Computed values

nitrogen (N) (R3̄c), at 1 GPa
functional: evGW0@r2SCAN
calculated Eg^dir: 13.82 eV
experimental value: N2 (Pa-3): optical gap = 8.5 eV (film, 6 K, VUV absorption)

cesium bismuth telluride (CsBi₄Te₆) (C2/m)
functional: r2SCAN meta-GGA
calculated Eg^dir: 0.629 eV
experimental value: band gap = 0.1 eV (approximate value)

Rb₃SeO₄F (I4/mcm)
functional: CAM-B3LYP
calculated Eg^dir: 9.276 eV

KHSe (P2₁/m), lattice fixed to that of RbHSe
functional: HSE06 hybrid DFT
calculated Eg^dir: 3.457 eV
shear modulus (VRH average): 3.42 GPa
Young's modulus (Voigt–Reuss–Hill average): 8.66 GPa
VRH Poisson's ratio: 0.267
longitudinal sound velocity vl (polycrystalline): 2.218 km/s
transverse elastic wave velocity in the polycrystal: 1.251 km/s